gamma-MgH2 (Pbcn), +2% biaxial strain in the (001) plane, other dimensions held
functional: DFT (PBE)
mean nearest-neighbour (NN) spacing: 1.942 angstrom
minimum first-shell distance around Mg: 1.942 angstrom
longest Mg–X distance (X = first-shell neighbor): 2.034 angstrom

TbAg2Ga (Fm-3m)
functional: DFT (PBEsol)
formation energy per atom: -0.31 eV/atom

hexagonal trisilicon tetranitride (Si3N4) (P6_3/m), optimized under 20 GPa with P63 as input
functional: DFT (PBE)
volume: 9.9 Å^3/atom
experiment: Si3N4 (P63/m) at ambient pressure: volume = 10.39 Å³/atom (150 K, diffraction)

monoclinic NbW2Mo (P2/m), +1% biaxial strain parallel to (001)
functional: AM05
volume: 16.0 Å^3/atom

tetragonal Ba2TiTaO6 (P4/mmm)
functional: RPBE
remark: doubtful: it includes the strain energy of another functional's geometry
formation energy per atom: -2.78 eV/atom

hcp copper (P6_3/mmc), +2% biaxial strain parallel to (11-20)
functional: DFT (PBEsol)
volume: 11.5 Å^3/atom
experiment: unstrained Cu (Fm-3m): volume = 11.81 Å³/atom (diffraction)

In3Ga2P3As2 (R3m)
functional: PET-OMat-S (machine-learned potential)
volume: 25.4 Å^3/atom

cubic AgCu2In (F-43m), external pressure of 6 GPa
functional: DFT (r2SCAN)
density of electronic states g(E) within roughly 0.2 eV on either side of the Fermi level: 0.249 states/eV per atom
mean carrier speed at the Fermi energy: 13.60 10⁵ m/s

Al2B4N3P3 (Amm2)
functional: rev-vdW-DF2
me*: 0.64 m_e

Au3Ag5 (Pm), +2% uniaxial strain along [100]
functional: EAM (force field)
strain energy: 1.406 meV atom⁻¹
uniaxial stress (+ tensile, − compressive): 1.304 GPa

ZrTiO4 (P-4m2)
functional: DFT (PBEsol)
a: 3.477 angstrom
c: 5.147 angstrom
crystal density: 5.421 g/cm³
mean nearest-neighbour (NN) spacing: 1.981 angstrom
experiment: ZrTiO4 (orthorhombic, Pbcn): density = 5.06 g/cm³

orthorhombic barium monosilicide (BaSi) (Cmcm), +3% biaxial strain parallel to (001)
functional: SevenNet-0 (machine-learned potential)
strain energy: 8.311 meV atom⁻¹
mean biaxial stress (tension positive): 1.415 GPa